DFT results

crystal & symmetry & system & functional & remark & result & observed \\
\hline
CaMgMo$_{2}$N$_{6}$ & P1 & +2% (010) biaxial strain & DFT (r2SCAN) & - & E$_{strain}$ 5.519 meV/atom; half-trace of the in-plane stress tensor (compression negative) 3.365 GPa & - \\
Gd2S3-type Y2O3 & Pnma & at 10 GPa & hybrid DFT (HSE06) & - & calculated bandgap 4.2 eV & Y2O3 (bixbyite, Ia-3) at ambient pressure: band gap 5.5 eV \\
La$_{2}$TiGeO$_{7}$ & Cmc2$_{1}$ & +1.5% shear, axes [001] and [100] & DFT (PBEsol) & doubtful & harmonic average of the effective mass of holes over crystal directions 3.069 m_e & - \\
ZrPt$_{7}$ & Fm$\bar{3}$m & +3% uniaxial strain parallel to [111] & LDA (VWN) & - & density of states within about 0.2 eV of the Fermi energy 1.008 states/eV per atom & - \\